Simulation summary

formula; space group; measured; method; volume [Å³/atom]
La2S3; C2/m, no. 12; La2S3 (Pnma): volume = 25.78 Å³/atom (diffraction); DFT-PBEsol; 30.6